First-principles data

G0W0 from r2SCAN predicts that LiMg2InTe4 (I-42m, tetragonal) (start: r²SCAN) has a lowest direct r2SCAN+G0W0 bandgap of 3.27 eV and a lowest direct bandgap relative to the fundamental bandgap (one-shot GW from r2SCAN) of 0.00 eV. r2SCAN+rVV10 gives Zr3Ru4Bi (P4/mmm, tetragonal) a magnetic moment per atom of 0.0 μB/atom. LDA predicts that Mg2HfTi2CN4 (R3m, rhombohedral) has a mean atomic volume of 10 Å^3/atom. r²SCAN predicts that Au2Ti8N9 (P-3m1) has a magnetic moment per atom of 0.0 μB/atom. r2SCAN+rVV10 predicts that Sc3ZrGaSi2Te (Cmcm) has a mean atomic volume of 20 Å^3/atom. r2SCAN+rVV10 gives BiSc5Te4(103) surface (Immm, orthorhombic) a surface energy of 0.7 J/m^2. r²SCAN predicts that BaCaSiO4(011) surface (Pnma, orthorhombic) has a surface energy of 1.0 J/m^2. r²SCAN predicts that YCu (Cmcm) has a K0 of 70 GPa. As measured, YCu (Pm-3m) has a bulk modulus of 70.5 GPa (single crystal, from single-crystal elastic constants). r²SCAN predicts that Ba3Ni17Ga10(0001) surface (P-3m1, trigonal) (spin-restricted) has a surface energy of 0.9 J/m^2. r2SCAN+rVV10 predicts that Cs2Cd3S4(123) surface (Ibam, orthorhombic) has a surface energy of 0.4 J/m^2. HSE predicts that Ni2Cu2Zn3Sn (P-4m2, tetragonal) has a calculated band gap of 0.0 eV. HSE predicts that Cs3ErAs2 (Ibam) (remark: 4f levels left out) has a calculated minimum direct energy gap of 1.19 eV and a calculated band gap in the presence of spin-orbit coupling of 1.18 eV.